DFT results

GGA-PBEsol predicts that Ti₂Au₃In₃ (space group Amm2, No. 38) (at 4.5 GPa) has an a-axis lattice constant of 4.680 Å, a unit-cell parameter b of 6.022 Å, a c-axis lattice parameter of 10.03 Å, a crystal density of 12.12 g/cm^3, a mean nearest-neighbour distance of 2.821 Å and a shortest In–neighbor distance in the first coordination shell of 2.846 Å.
DFT-LDA gives Si5C3Ge2 (space group Imm2) (at 6 GPa) an a-axis lattice constant of 3.049 Å, a unit-cell parameter b of 3.543 Å, a c-axis lattice parameter of 25.16 Å, a crystal density of 3.931 g/cm^3, a mean nearest-neighbour distance of 1.983 Å and a shortest C–neighbor distance in the first coordination shell of 1.831 Å.
GGA-PBE gives Ba2HgB2O6 (space group R-3m) an a-axis lattice constant of 5.501 Å, a c-axis lattice parameter of 18.33 Å, a crystal density of 6.146 g/cm^3, a mean nearest-neighbour distance of 1.742 Å, a shortest O–neighbor distance in the first coordination shell of 1.394 Å and a distance from oxygen to the furthest atom in its first coordination sphere of 1.394 Å.
GGA-PBE gives Sc3In2N5 (space group C2/m) (-2.25% uniaxial strain along [001]) an a-axis lattice constant of 10.67 Å, a unit-cell parameter b of 3.273 Å, a c-axis lattice parameter of 7.778 Å, a crystal density of 6.051 g/cm^3, a mean nearest-neighbour distance of 2.246 Å and a shortest N–neighbor distance in the first coordination shell of 2.221 Å.
GGA-PBE gives HfZr3N4 (space group P4/mmm) an a-axis lattice constant of 3.241 Å, a c-axis lattice parameter of 9.156 Å, a crystal density of 8.776 g/cm^3 and a mean nearest-neighbour distance of 2.273 Å.
rev-vdW-DF2 gives CuSn₅O₆ (space group P4mm, No. 99) ((001) biaxial strain, ε = +2.4%) an a-axis lattice constant of 3.934 Å, a c-axis lattice parameter of 13.61 Å, a crystal density of 5.940 g/cm^3, a mean nearest-neighbour distance of 2.197 Å, a shortest O–neighbor distance in the first coordination shell of 1.990 Å and a distance from oxygen to the furthest atom in its first coordination sphere of 2.288 Å.
GGA-PBEsol predicts that TaGeSi (space group P3₂12, No. 153) ((112̄0) biaxial strain, ε = +2%) has an a-axis lattice constant of 4.915 Å, a c-axis lattice parameter of 6.778 Å, a crystal density of 10.04 g/cm^3, a mean nearest-neighbour distance of 2.649 Å, a shortest Ta–neighbor distance in the first coordination shell of 2.663 Å and a distance from tantalum to the furthest atom in its first coordination sphere of 2.912 Å.
GGA-PBE gives HfO₂ (space group P4₂/nmc, No. 137) ((001) biaxial strain, ε = +0.75%) an a-axis lattice constant of 3.616 Å, a c-axis lattice parameter of 5.213 Å, a crystal density of 10.26 g/cm^3, a mean nearest-neighbour distance of 2.071 Å, a shortest O–neighbor distance in the first coordination shell of 2.071 Å and a distance from oxygen to the furthest atom in its first coordination sphere of 2.071 Å. In the lab, unstrained HfO2 (phase not stated) shows a density of 10.2 g/cm³.
GGA-PBEsol predicts that LiPF6 (space group R-3) has an a-axis lattice constant of 4.915 Å, a c-axis lattice parameter of 12.67 Å, a crystal density of 2.855 g/cm^3 and a mean nearest-neighbour distance of 1.677 Å. In experiments on it, a = 4.932, c = 12.65 Å (rhombohedral, hexagonal axes) and the density is 2.84 g/cm³.
GGA-PBEsol gives ordered Sn₀.₂Si₀.₈C (space group Cm, No. 8) (uniaxial [010] strain of -1%) an a-axis lattice constant of 10.53 Å, a unit-cell parameter b of 3.135 Å, a c-axis lattice parameter of 7.790 Å, a crystal density of 4.311 g/cm^3, a mean nearest-neighbour distance of 1.902 Å and a shortest C–neighbor distance in the first coordination shell of 1.854 Å.
PBE+U predicts that NaBaMnF₆ (space group Cc, No. 9) has an a-axis lattice constant of 5.614 Å, a unit-cell parameter b of 10.02 Å, a c-axis lattice parameter of 10.89 Å and a conventional unit-cell parameter β of 90.90 °.
GGA-PBE predicts that Ca₂Cu₃O₅ (space group Immm, No. 71) has an a-axis lattice constant of 3.207 Å, a unit-cell parameter b of 3.888 Å, a c-axis lattice parameter of 18.72 Å, a crystal density of 4.992 g/cm^3 and a mean nearest-neighbour distance of 2.054 Å.
GGA-PBE predicts that LuCoGe₃ (space group Cmmm, No. 65) has an a-axis lattice constant of 4.077 Å, a unit-cell parameter b of 21.63 Å and a c-axis lattice parameter of 4.032 Å.
GGA-PBEsol predicts that NaLi2F3 (space group P2/m) (+1% biaxial strain in the (010) plane) has an a-axis lattice constant of 5.270 Å, a unit-cell parameter b of 2.981 Å, a c-axis lattice parameter of 7.453 Å, a crystal density of 2.663 g/cm^3, a mean nearest-neighbour distance of 2.098 Å and a shortest Na–neighbor distance in the first coordination shell of 2.170 Å.
GGA-PBE gives Pb2HfTiO6 (space group P4/mmm) (at 5 GPa) an a-axis lattice constant of 4.049 Å, a c-axis lattice parameter of 8.009 Å, a crystal density of 9.316 g/cm^3, a mean nearest-neighbour distance of 2.142 Å, a shortest O–neighbor distance in the first coordination shell of 1.913 Å and a distance from oxygen to the furthest atom in its first coordination sphere of 2.092 Å.
GGA-PBE gives PbSnPBi (space group R3m, No. 160) (at 4 GPa) an a-axis lattice constant of 4.734 Å, a c-axis lattice parameter of 18.78 Å, a crystal density of 7.733 g/cm^3, a mean nearest-neighbour distance of 2.789 Å, a shortest Sn–neighbor distance in the first coordination shell of 2.801 Å and a distance from tin to the furthest atom in its first coordination sphere of 2.988 Å.
r²SCAN predicts that Hf₂Ta₃C₅ (space group R3̄m, No. 166) has an a-axis lattice constant of 3.199 Å, a c-axis lattice parameter of 39.27 Å, a crystal density of 13.74 g/cm^3 and a mean nearest-neighbour distance of 2.253 Å.
GGA-PBEsol gives GaAlO₃ (space group R3m, No. 160) ((112̄0) biaxial strain, ε = +1.6%) an a-axis lattice constant of 3.104 Å, a c-axis lattice parameter of 17.82 Å, a crystal density of 4.920 g/cm^3, a mean nearest-neighbour distance of 1.900 Å, a shortest O–neighbor distance in the first coordination shell of 1.777 Å and a distance from oxygen to the furthest atom in its first coordination sphere of 2.081 Å.
GGA-PBE gives eta-carbide Mo₄Ni₂C an a-axis lattice constant of 11.28 Å.
GGA-PBE gives HfNbTi₂O₈ (space group Pmmm, No. 47) ((100) biaxial strain, ε = -2%) an a-axis lattice constant of 3.124 Å, a unit-cell parameter b of 6.545 Å, a c-axis lattice parameter of 6.642 Å, a crystal density of 6.055 g/cm^3, a mean nearest-neighbour distance of 1.994 Å and a shortest Hf–neighbor distance in the first coordination shell of 2.043 Å.
GGA-PBE predicts that Mg₆SiSnGe (space group Imm2, No. 44) ((010) biaxial strain, ε = +2.4%) has an a-axis lattice constant of 4.735 Å, a unit-cell parameter b of 6.454 Å, a c-axis lattice parameter of 14.15 Å, a crystal density of 2.806 g/cm^3, a mean nearest-neighbour distance of 2.815 Å and a shortest Ge–neighbor distance in the first coordination shell of 2.817 Å.
GGA-PBE predicts that CsBiZr₂O₆ (space group P4/mmm, No. 123) has an a-axis lattice constant of 4.215 Å, a c-axis lattice parameter of 8.341 Å, a crystal density of 6.950 g/cm^3 and a mean nearest-neighbour distance of 2.251 Å.
DFT-LDA gives ordered W₀.₂₅Mo₀.₇₅N (space group P3m1, No. 156) ((0001) biaxial strain, ε = -1.6%) an a-axis lattice constant of 2.773 Å, a c-axis lattice parameter of 22.76 Å, a crystal density of 11.56 g/cm^3, a mean nearest-neighbour distance of 2.122 Å, a shortest W–neighbor distance in the first coordination shell of 2.098 Å and a distance from tungsten to the furthest atom in its first coordination sphere of 2.174 Å.
GGA-PBEsol predicts that AgNi (space group P4/mmm, No. 123) (uniaxial [001] strain of +2.4%) has an a-axis lattice constant of 2.670 Å, a c-axis lattice parameter of 3.790 Å, a crystal density of 10.24 g/cm^3, a mean nearest-neighbour distance of 2.670 Å, a shortest Ni–neighbor distance in the first coordination shell of 2.670 Å and a distance from nickel to the furthest atom in its first coordination sphere of 2.675 Å.
GGA-PBEsol gives MnSn₂ (space group I4/mcm, No. 140) an a-axis lattice constant of 6.496 Å, a c-axis lattice parameter of 5.320 Å, a crystal density of 8.650 g/cm^3, a mean nearest-neighbour distance of 2.732 Å, a shortest Sn–neighbor distance in the first coordination shell of 2.768 Å and a distance from tin to the furthest atom in its first coordination sphere of 3.434 Å. As measured, MnSn2 (I4/mcm) has a = 6.66 Å (tI12).
r²SCAN+D3(BJ) gives WMoSe2Te2 (space group P-6m2) an a-axis lattice constant of 3.416 Å, a c-axis lattice parameter of 13.56 Å, a crystal density of 8.399 g/cm^3, a mean nearest-neighbour distance of 2.628 Å, a shortest W–neighbor distance in the first coordination shell of 2.703 Å and a distance from tungsten to the furthest atom in its first coordination sphere of 2.703 Å.
GGA-PBE predicts that monoclinic NiP2 (space group C2/c) has an a-axis lattice constant of 6.494 Å, a unit-cell parameter b of 5.608 Å, a c-axis lattice parameter of 5.628 Å, a crystal density of 4.487 g/cm^3, a mean nearest-neighbour distance of 2.206 Å and a conventional unit-cell parameter β of 119.4 °. Measurements on it find a = 6.374, b = 5.616, c = 5.629 Å (single crystal, 100 K, single-crystal X-ray diffraction, on the paper's own axes) and a density of 4.62 g/cm³.
GGA-PBEsol predicts that EuNb₂O₆ (space group P4/mmm, No. 123) (uniaxial [001] strain of +1%) has an a-axis lattice constant of 3.907 Å, a c-axis lattice parameter of 8.004 Å, a crystal density of 5.895 g/cm^3, a mean nearest-neighbour distance of 2.044 Å, a shortest Nb–neighbor distance in the first coordination shell of 1.920 Å and a distance from niobium to the furthest atom in its first coordination sphere of 2.082 Å.
GGA-PBEsol gives ZrAg2 (space group I4/mmm) an a-axis lattice constant of 3.512 Å, a c-axis lattice parameter of 8.907 Å, a crystal density of 9.281 g/cm^3 and a mean nearest-neighbour distance of 2.868 Å.
GGA-PBEsol gives IrCo₂Pt (space group C2/m, No. 12) an a-axis lattice constant of 8.545 Å, a unit-cell parameter b of 2.646 Å, a c-axis lattice parameter of 4.602 Å, a crystal density of 16.39 g/cm^3, a mean nearest-neighbour distance of 2.576 Å and a conventional unit-cell parameter β of 100.3 °.
GGA-PBEsol predicts that Tl₂BiSbSe₄ (space group C2/m, No. 12) ((010) biaxial strain, ε = -2%) has an a-axis lattice constant of 14.64 Å, a unit-cell parameter b of 4.258 Å, a c-axis lattice parameter of 7.125 Å, a crystal density of 7.994 g/cm^3, a mean nearest-neighbour distance of 2.930 Å and a shortest Se–neighbor distance in the first coordination shell of 2.853 Å.
GGA-PBEsol predicts that HfZrO4 (space group P21/m) (-1% uniaxial strain along [100]) has an a-axis lattice constant of 5.102 Å, a unit-cell parameter b of 3.574 Å, a c-axis lattice parameter of 7.146 Å, a crystal density of 8.505 g/cm^3, a mean nearest-neighbour distance of 2.068 Å and a shortest Hf–neighbor distance in the first coordination shell of 2.061 Å.